Calculated properties

1. LiGe2N3 [Cmc21]: HSE06 lattice contribution to the a-axis thermal conductivity at 300 K (HSE06 + BTE) 37.64 W/m-K, b-axis lattice thermal conductivity at 300 K (HSE06, phonon BTE) 50.04 W/m-K, κ_L,c (300 K, BTE, HSE06) 56.73 W/m-K, κ-weighted median phonon MFP (HSE06, BTE, 300 K) 171.0 nm, κ_L,avg (300 K, isotopically pure, BTE, HSE06) 53.74 W/m-K, proportion of heat-carrying phonon scattering due to 4-phonon interactions at 300 K (Peierls-Boltzmann equation, HSE06 hybrid functional) 2.5 %
2. orthorhombic Sb2Se3 [Pnma, #62]: r²SCAN+rVV10 calculated energy gap 1.11 eV; vs lab value: band gap = 1.2 eV (orthorhombic)
3. monoclinic NaV3O7 [C2, #5]: r²SCAN+U with the gap of HSE06, with independent particles imaginary part of the film's refractive index at 193 nm 1.18, 193 nm refractive index (RI) of the film 2.04
4. Zn2PtO4 [Imma], (100) surface: r²SCAN+rVV10 γ_surf 1.69 J m-2
5. orthorhombic Ca3CdO4 [Pmmn, #59], (100) slab: r²SCAN+rVV10 ionization energy 4.52 eV
6. tetragonal Pd8Ge [I4/mmm, #139]: r²SCAN+rVV10 magnetization M 0.00 Bohr magnetons per atom
7. cubic CsAg3Te3 [Pm-3n, #223], (111) slab: r2SCAN electron work function 4.69 eV
8. orthorhombic Pd5Ga3 [Pbam, #55], compare: mixture: PBEsol volume V from the PBE functional revised for solids (PBEsol) 14.30 Å3/atom, E_f (PBEsol) -0.666 eV atom⁻¹; vs lab value: volume = 14.35 Å³/atom (diffraction)
9. orthorhombic La2GaP [Cmcm, #63]: r2SCAN mass density 5.48 g/cm3, signed distance to the hull of all other phases (positive above) 11 meV per atom, atomisation energy per atom 4.77 eV atom⁻¹, total DOS at the Fermi energy 0.55 per eV per atom
10. TiGeO4 [P-421m]: r2SCAN mass density 5.17 g/cm3, signed distance to the hull of all other phases (positive above) 49 meV per atom, atomisation energy per atom 5.84 eV atom⁻¹
11. alumotantite (AlTaO4), temperature: 300: Boltzmann equation in PET-MAD, on a structure that the potential relaxed and DFT didn't directionally averaged lattice contribution to the thermal conductivity at 300 K (MLFF + BTE) 11.06 W/m-K, phonon thermal conductivity in the direction of highest conductivity at 300 K from Boltzmann transport calculations with an ML potential 13.88 W/m-K, min. principal κ_L (300 K, BTE, MLIP) 7.40 W/m-K, ratio of maximum to minimum directional lattice thermal conductivity at 300 K from the Boltzmann transport equation with a machine learning interatomic potential 1.88, directionally averaged lattice thermal conductivity κ_L of the isotopically pure crystal at 300 K from the phonon BTE with an ML potential 11.07 W/m-K, mean relative phonon linewidth at 300 K (BTE, machine-learning potential) 1.28 %; vs lab value: AlTaO4 (C2/m): thermal conductivity = 3.9 W/(m K) (polycrystal, 94.5% dense, 298 K, laser flash with DSC heat capacity)
12. hexagonal La5Pb3P [P6_3/mcm, #193]: r2SCAN rigidity modulus 30 GPa, E 76 GPa
13. orthorhombic TiS5 [Cmcm, #63]: r²SCAN+D4 magnetization M 0.00 Bohr magnetons per atom
14. rhombohedral Dy2Fe14Al3 [R-3m, #166]: r2SCAN average volume per atom 14.1 Å3/atom
15. Cs3MnF7 [P4/mbm]: HSE06 E_f -2.80 eV atom⁻¹
16. trigonal MnCo3Ge2 [P-3m1, #164], (11-20) slab: r2SCAN γ_surf 1.61 J m-2